Computed values

Ti4Ta4CN7 (Amm2); MACE-MPA-0 (machine-learned potential); volume per atom 10.2 Å³ per atom
PbCdTe2 (R-3m); PET-MAD-S 1.6 (machine-learned potential); volume per atom 31.5 Å³ per atom
Rb2VPAs (Immm), under 1.5 GPa pressure; PET-OMat-S (machine-learned potential); volume per atom 27.8 Å³ per atom
Sn3Si (P-4m2), (100)-plane biaxial strain: -3%; GFN1-xTB (tight binding); volume per atom 29.8 Å³ per atom
RuCoNiSi6 (I4mm), under 4.5 GPa pressure; SevenNet-0 (machine-learned potential); volume per atom 13.5 Å³ per atom
LiCuBr2 (P-4m2), (001)-plane biaxial strain: +0.75%; PBE+D3 (remark: doubtful: it relaxed to a cell whose proportions differ from the given one's by over 8%); volume per atom 21.9 Å³ per atom
CoFe2O4 (Fd-3m), (001)-plane biaxial strain: -2%; PET-OMat-S (machine-learned potential); volume per atom 11.0 Å³ per atom
Bi3SbTe6 (Pm), (001)-plane biaxial strain: +1.5%; MACE-MPA-0+D3(BJ) (machine-learned potential); volume per atom 33.7 Å³ per atom
HfSiO4 (F-43m); r²SCAN; volume per atom 22.8 Å³ per atom [observed: HfSiO4 (I41/amd): volume 10.73 Å³/atom (diffraction)]
Si3GeO8 (Pmm2); PBE; volume per atom 8.5 Å³ per atom
In5GaP6 (P31m); PBEsol; volume per atom 24.4 Å³ per atom
In2GaAlO6 (Cm); MACE-MPA-0+D3(BJ) (machine-learned potential); volume per atom 11.8 Å³ per atom
Zr6NiZn (Pm-3), uniaxial strain ∥ [111]: -0.8%; PBEsol; volume per atom 19.4 Å³ per atom
Pb2HfTiO6 (P4/mmm), at 9 GPa; SevenNet-0 (machine-learned potential); volume per atom 12.9 Å³ per atom
Pt (Fm-3m); rVV10; volume per atom 16.3 Å³ per atom [observed: volume 15.09 Å³/atom (diffraction)]
GaSb (Cmcm); PBEsol; volume per atom 22.8 Å³ per atom
LiAs (P4/mmm); LAK; volume per atom 16.4 Å³ per atom [observed: LiAs (P21/c): volume 18.01 Å³/atom (diffraction)]
MoSn2 (P6222), +1.6% biaxial strain in the (0001) plane; PBEsol; volume per atom 19.5 Å³ per atom
W2N (I41/amd); LDA (remark: doubtful); volume per atom 11.6 Å³ per atom
KLi2CuS2 (P-6m2); PET-OMat-S (machine-learned potential); volume per atom 18.6 Å³ per atom
Ba2SnTiO6 (P4/mmm), starting from the P4/mmm structure; rigid-ion Morse (force field); volume per atom 13.4 Å³ per atom
AuNiSn2 (P-31m); MACE-MPA-0 (machine-learned potential); volume per atom 20.7 Å³ per atom
GeSiO4 (P1), C2 atomic arrangement with 75% mixed pairs; PET-OMat-S (machine-learned potential); volume per atom 16.1 Å³ per atom
RuFe2Ni (P4/mmm); PBE; volume per atom 12.4 Å³ per atom